## orthorhombic GeSe, 2D slab, thickness of 4 layers
DFT (LDA) results
computed band gap: 0.78 eV
expt.: GeSe (Pnma): band gap 1.26 eV (nanostructure, 4 layers, diffuse reflectance)

## LaAl3, slab cut parallel to the (0001) plane, around 9 Å in thickness
DFT-PBEsol results
remark: doubtful
density of states within about 0.2 eV of the Fermi level: 0.556 states/eV per atom

## Cd3HgZnTe5 [P1]
DFT (LDA) results
remark: doubtful: it includes the strain energy of another functional's geometry
energy of mixing from Cd4ZnTe5 and Hg4ZnTe5 in the Cm structure: 1.651 meV/atom

## FeCo3 [C2/c], (001) surface, 4.0 Å film
AM05 results
remark: doubtful: it includes the strain energy of another functional's geometry
surface energy: 2.78 J/m2

## PtPdGeSi [Pmc2_1]
DFT-PBEsol results
lattice constant a: 3.589 Å
lattice constant b: 6.090 Å
lattice constant c: 5.624 Å
density: 10.87 g/cm³
mean distance to the nearest neighbour: 2.456 Å
shortest distance between two atoms: 2.430 Å

## Ge3N4 [I-43d], neutral Li in an interstitial position (Li_i), 28-atom supercell, elemental reference states
DFT-PBE results
remark: doubtful: it includes the strain energy of another functional's geometry
formation energy: 2.63 eV

## high-pressure cubic PdF2, (001)-oriented surface, 7.9-Å-thick slab
DFT-r2SCAN results
remark: doubtful: the cells may differ in a second way, such as a distortion that only some of them made, so their differences needn't come from the stated change
ionization potential: 6.77 eV

## HfSnS2Se2 [Pm], neutral Se-on-Sn antisite (Se_Sn), calculated in a cell of 24 atoms
DFT-PBE results
computed widest gap near the Fermi level: 0.370 eV
computed gap between filled and empty levels: 0.370 eV

## SnSi2 [Imm2], (010)-oriented surface, H-terminated 12.4 Å slab
HSE06@PBE results
electron affinity: 3.59 eV

## half-Heusler ScNiSb
DFT-PBEsol results
lattice constant a: 6.037 Å
expt.: a = 6.076 Å (half-Heusler, MgAgAs type, 300 K, powder X-ray diffraction)

## Ti2N2O [Cmc2_1]
MACE-MPA-0+D3(BJ) (machine-learned potential) results
bulk modulus: 30 GPa

## thortveitite-type Mn2P2O7
DFT-r2SCAN results
remark: not the ground state
magnetic moment: 0.91 μB/atom